Computed values

With LDA, we obtain for γ-MoNi₃ a density of states within about 0.2 eV of the Fermi energy of 0.770 states/eV per atom.
With r2SCAN, we obtain for TiTa₃N₄ in P-6m2 a density of states within about 0.2 eV of the Fermi energy of 0.435 states/eV per atom.
Calculations on Ti₂SnS₅Se in P3m1 with r2SCAN+rVV10 yield a density of states within about 0.2 eV of the Fermi energy of 0.093 states/eV per atom.
Calculations on ordered SrHg₂Al₀.₅In₀.₅Si in C2 with r2SCAN+SOC yield a density of states within about 0.2 eV of the Fermi energy of 0.236 states/eV per atom.
Calculations on Hf2CrN3 in Immm (-1.5% biaxial strain in the (001) plane) with HSE06 yield a density of states within about 0.2 eV of the Fermi energy of 0.169 states/eV per atom, a spin polarization ratio near the Fermi energy of -11.55 %, a largest on-site spin moment of 2.904 μ_B, a ΔE vs. the undeformed cell of 8.435 meV/atom and an average in-plane normal stress (+ tensile, − compressive) of -8.476 GPa.
With MN12-SX, we obtain for Au3InSb2 in I4/mmm a density of states within about 0.2 eV of the Fermi energy of 0.282 states/eV per atom.
With SCAN, we obtain for W₃RhAl₄ in Cmmm a density of states within about 0.2 eV of the Fermi energy of 0.455 states/eV per atom.
Calculations on TiCr₅ in C2/m (with the lattice vectors of TiV₅) with HSE06 yield a density of states within about 0.2 eV of the Fermi energy of 0.557 states/eV per atom.
With r2SCAN+SOC, we obtain for TiIrAl₄ in Cmmm a density of states within about 0.2 eV of the Fermi energy of 0.613 states/eV per atom.
With LDA, we obtain for Ti₃TaIn₂ in P4/mmm a density of states within about 0.2 eV of the Fermi energy of 0.748 states/eV per atom.
With vdW-DF2, we obtain for LaPt4Pd in F-43m a density of states within about 0.2 eV of the Fermi energy of 0.543 states/eV per atom.
With r2SCAN, we obtain for Au₂Cu₃ in I4/mmm (under 3 GPa) a density of states within about 0.2 eV of the Fermi energy of 0.275 states/eV per atom.
With PBEsol, we obtain for YHf₂B₆ in P6/mmm (with the lattice vectors of ScHf₂B₆) a density of states within about 0.2 eV of the Fermi energy of 0.145 states/eV per atom.
With HSE12+SOC, we obtain for CaRuZn2 in P4/mmm a density of states within about 0.2 eV of the Fermi energy of 0.302 states/eV per atom and an average Fermi velocity of 3.984 10⁵ m/s.
With LDA, we obtain for ordered In₁.₅Al₀.₅Te₃ in Cm a density of states within about 0.2 eV of the Fermi energy of 0.317 states/eV per atom.
With HSE06, we obtain for NbPd₂ in Immm ((100) biaxial strain, ε = -3%) a density of states within about 0.2 eV of the Fermi energy of 0.475 states/eV per atom, an average Fermi velocity of 5.999 10⁵ m/s, a ΔE vs. the undeformed cell of 28.16 meV/atom and an average in-plane normal stress (+ tensile, − compressive) of -9.231 GPa.
With r2SCAN+rVV10, we obtain for Ti₄GePN₂ in P-6m2 (with the lattice vectors of V₄GePN₂) a density of states within about 0.2 eV of the Fermi energy of 0.390 states/eV per atom.
With r2SCAN+SOC, we obtain for LaCuTe in P4/nmm a density of states within about 0.2 eV of the Fermi energy of 0.141 states/eV per atom.
Calculations on L21 TiCu₂In with r2SCAN yield a density of states within about 0.2 eV of the Fermi energy of 0.457 states/eV per atom, an average Fermi velocity of 4.695 10⁵ m/s, an isotropically averaged Drude plasma energy of 4.484 eV and a ρ_0λ averaged over transport directions of 12.34 10⁻¹⁶ Ω m².
Calculations on TiAuZn₂ in F-43m with PBEsol yield a density of states within about 0.2 eV of the Fermi energy of 0.496 states/eV per atom, an average Fermi velocity of 4.042 10⁵ m/s, a G_VRH of 29.81 GPa, a VRH-averaged elastic modulus E of 83.41 GPa, a C11 of 145.7 GPa and a C12 of 134.2 GPa.
With PBEsol, we obtain for Ti₃Cu₄ in I4/mmm ((001) in-plane biaxial strain of +2%, no out-of-plane cell relaxation) a density of states within about 0.2 eV of the Fermi energy of 0.546 states/eV per atom, a spin polarization ratio near the Fermi energy of 4.19 %, a largest on-site spin moment of 0.248 μ_B, a ΔE vs. the undeformed cell of 10.63 meV/atom and an average in-plane normal stress (+ tensile, − compressive) of 6.067 GPa. Experiment gives unstrained Ti3Cu4 (I4/mmm) an ordered moment of 0.17 μB (single crystal, for Ti, 5 K, single-crystal neutron diffraction).
With PBEsol, we obtain for TiMo₂ in Cmmm a density of states within about 0.2 eV of the Fermi energy of 1.098 states/eV per atom, a G_VRH of 52.40 GPa, a VRH-averaged elastic modulus E of 145.3 GPa, a Poisson's ratio from the Hill-averaged bulk and shear moduli of 0.387, a longitudinal wave velocity of the polycrystalline aggregate of 5.712 km s⁻¹ and an isotropic aggregate V_S of 2.455 km s⁻¹.
Calculations on SnSi₂ in Imma with mBEEF yield a density of states within about 0.2 eV of the Fermi energy of 0.058 states/eV per atom.
With MS-B86bl, we obtain for In₃Al₂N₄As in R3m ((10-10) in-plane biaxial strain of -3%, no out-of-plane cell relaxation) a density of states within about 0.2 eV of the Fermi energy of 0.046 states/eV per atom.
Calculations on PtCoSi₂ in P2₁ with rSCAN yield a density of states within about 0.2 eV of the Fermi energy of 0.367 states/eV per atom.
Calculations on ordered GaP₀.₂As₀.₂Sb₀.₆ in R3m (with the lattice vectors of Al₅PAsSb₃) with r2SCAN+rVV10 yield a density of states within about 0.2 eV of the Fermi energy of 0.026 states/eV per atom.
With r2SCAN, we obtain for TiNbSi₃C₅ in P3m1 a density of states within about 0.2 eV of the Fermi energy of 0.415 states/eV per atom.
With r2SCAN, we obtain for HgAl₂PbBr₄ in C2/m (with the lattice vectors of HgTl₂PbBr₄) a density of states within about 0.2 eV of the Fermi energy of 0.084 states/eV per atom.
With BEEF-vdW, we obtain for Pb3ZnSeTe3 in Pm (on the lattice of Hg3ZnSeTe3) a density of states within about 0.2 eV of the Fermi energy of 0.150 states/eV per atom.
With r2SCAN, we obtain for C11b Cr₂Al ((110) biaxial strain, ε = +0.8%) a density of states within about 0.2 eV of the Fermi energy of 0.785 states/eV per atom, an average Fermi velocity of 3.002 10⁵ m/s, a ΔE vs. the undeformed cell of 1.925 meV/atom and an average in-plane normal stress (+ tensile, − compressive) of 3.071 GPa.
With HSE12s+SOC, we obtain for YHfAl in P4/nmm a density of states within about 0.2 eV of the Fermi energy of 0.713 states/eV per atom.
With PBEsol, we obtain for La3AsS2 in Immm a density of states within about 0.2 eV of the Fermi energy of 0.451 states/eV per atom, a G_VRH of 44.35 GPa, a VRH-averaged elastic modulus E of 112.8 GPa, a Poisson's ratio from the Hill-averaged bulk and shear moduli of 0.272, a longitudinal wave velocity of the polycrystalline aggregate of 4.878 km s⁻¹ and an isotropic aggregate V_S of 2.729 km s⁻¹.